- B2Mg3N4 (space group Ccce, No. 68): HSE06 calculated VBM–CBM gap 3.86 eV
- AsCl6KTl2 (space group C2/m, No. 12): HSE06 calculated VBM–CBM gap 3.39 eV
- C3N (space group C2/m): r²SCAN+rVV10 calculated VBM–CBM gap 0.00 eV
- BaFInO2 (space group P4/mmm, No. 123): r²SCAN calculated VBM–CBM gap 1.80 eV
- body-centered cubic strontium: r²SCAN calculated VBM–CBM gap 0.00 eV [experiment: Sr (Fm-3m): band gap 0 eV (a metal, no gap)]
- Ag2CO3 (space group Pm): r²SCAN calculated VBM–CBM gap 0.96 eV [experiment: Ag2CO3 (monoclinic, P21/m): band gap 2.5 eV]
- BLaN (space group Cmcm, No. 63): r²SCAN calculated VBM–CBM gap 0.00 eV
- F6NaPd (space group R-3, No. 148): r²SCAN calculated VBM–CBM gap 0.00 eV
- As3CsMg4 (space group P4/mmm, No. 123): HSE06 calculated VBM–CBM gap 1.77 eV
- Na4(O2)3 (space group I-4m2): r²SCAN calculated VBM–CBM gap 0.00 eV
- AsMnRb (space group P4/nmm, No. 129): r²SCAN calculated VBM–CBM gap 1.17 eV
- BBe2PS6 (space group C2, No. 5): HSEsol calculated VBM–CBM gap 2.97 eV
- LiRbSe (space group P4/nmm, No. 129): HSEsol calculated VBM–CBM gap 3.32 eV
- rubidium telluride (Rb2Te) (space group P63/mmc, No. 194): HSE06 calculated VBM–CBM gap 2.27 eV [experiment: Rb2Te (phase not stated): band gap 3.3 eV]
- BiFTe (space group P63mc, No. 186): HSE06 calculated VBM–CBM gap 1.58 eV
- AgKS3Tl4 (space group Cm, No. 8): r²SCAN+rVV10 calculated VBM–CBM gap 0.68 eV
- Bi2Li4SnYb3 (space group I4mm, No. 107): r²SCAN+rVV10 calculated VBM–CBM gap 0.00 eV
- CaN (space group C2/m, No. 12): HSE06 calculated VBM–CBM gap 1.30 eV
- K2AgCoF6 (space group Fm-3m): HSE06 calculated VBM–CBM gap 3.60 eV
- B6LuRu2 (space group Immm, No. 71): GGA-PBE calculated VBM–CBM gap 0.00 eV
- RbSrCl3 (space group Pm-3m): r²SCAN0 calculated VBM–CBM gap 7.07 eV
- BeNaP (space group P213, No. 198): r²SCANh calculated VBM–CBM gap 2.23 eV
- La2MnGeO6 (space group R-3): r²SCAN+U calculated VBM–CBM gap 3.00 eV
- calcium lanthanum sulfide (CaLa2S4) (space group I-42d, No. 122): HSE06 calculated VBM–CBM gap 3.01 eV [experiment: CaLa2S4 (Th3P4 type, I-43d): band gap 2.7 eV (powder)]